DFT results

Crystal & Space group & System & Method & Remark & Result & expt. \\
\hline
ordered Ba$_{0.5}$Sr$_{0.5}$ICl & No. 160 & - & HSE12 & doubtful & average electron effective mass 0.74 m_0 & - \\
ScZn2Al & P4/mmm & - & OFR2 & - & calculated energy gap 0.00 eV & - \\
NaGaPbO4 & I-4 & - & MS0 & - & average volume per atom 16.6 Å³ per atom & - \\
Al6Si5 & R-3c & - & r²SCAN & without LO-TO splitting & highest optical phonon frequency at Γ 427 1/cm & - \\
NaAlP2Se4S2 & P1 & - & HSE06+D3 & - & D$_{calc}$ 3.473 g/cm^3; avg. NN distance r$_{NN}$ 2.224 Å; lattice parameter along the a axis 6.267 Å; lattice constant b 6.303 Å; lattice constant c 7.137 Å; nearest-neighbor distance averaged over Se atoms 2.195 Å & - \\
orthorhombic Ag$_{3}$Sn & - & -0.75% uniaxial strain along [010] & PET-MAD-S 1.6 (machine-learned potential) & - & average volume per atom 18.8 Å³ per atom & unstrained Ag3Sn (Pmmn): volume 18.49 Å³/atom (diffraction) \\
RbPt$_{2}$Se$_{3}$ (rubidium platinum selenide) & No. 166 & - & r²SCAN & - & average volume per atom 27.1 Å³ per atom & - \\
Al2SeSTe & Cc & on the lattice of Ga2SeSTe & GGA-PBEsol & - & lowest optical-branch frequency at the BZ center (negative for an imaginary mode) 48.34 1/cm & - \\
Sn$_{3}$S$_{5}$Se & No. 156 & - & GGA-PBEsol & doubtful: it includes the strain energy of another functional's geometry & formation energy per atom -0.10 eV/atom & - \\
Ba2MgIn3 & Cm & +0.75% biaxial strain in the (001) plane & r²SCAN & doubtful: two programs disagree under PBEsol & maximum first-shell Ba–neighbour separation r$_{max}$ 4.431 Å & - \\
Mg$_{2}$Ge$_{2}$P$_{3}$N & No. 5 & - & r²SCAN & - & transverse elastic wave velocity in the polycrystal 3.534 km s⁻¹; Debye characteristic temperature from elastic data 441.3 K & - \\
ordered PbS$_{0.8}$Te$_{0.2}$ & No. 166 & - & WC & - & calculated E$_{g}$ (direct) 0.469 eV & - \\